| formula | symmetry | theory | result | measured |
|---|---|---|---|---|
| LiBO2 | No. 21 | HSE06 | volume 7 Å³ per atom | LiBO2 (P21/c): volume = 9.26 Å³/atom (diffraction) |
| Mn2PtS3Cl2 | P-3m1 | r2SCAN+rVV10 | density 4.93 g/cm³; energy above competing phases 16 meV/atom; cohesive energy 4.16 eV/atom | - |
| Tl2CuRhBr6 | No. 148 | HSE06 | calculated least direct gap 1.43 eV | - |
| Cs2LiLuF6 | No. 225 | r2SCAN | calculated band gap 7.6 eV | - |
| SrCaAl | No. 62 | r2SCAN | volume 35 Å³ per atom | - |
| MgPH2Br | Pmm2 | derived from G0W0 with the Bethe-Salpeter equation (from r2SCAN) | calculated mismatch between the optical gap and 4.4 eV 0.19 eV | - |
| TiMnRuSb | No. 216 | r2SCAN | formation energy -0.3 eV per atom | - |
| VMo2N2 | I4/mmm | PBE | bulk modulus 301 GPa | - |